According to the Hubbard-I limit (on PBEsol, with multiplets scaled to measurement), EuPd3 [Pm-3m] has a f ion's valence in the Hubbard-I limit of 3 and an energy to bring an electron from the filled bands into the f shell, in the Hubbard-I limit of 0.8 eV.

According to the Hubbard-I limit (on PBEsol, with multiplets scaled as the lanthanides' are), NpBi₂ [P2₁/m] has a f ion's valence in the Hubbard-I limit of 3 and an energy to bring an electron from the filled bands into the f shell, in the Hubbard-I limit of 2.8 eV.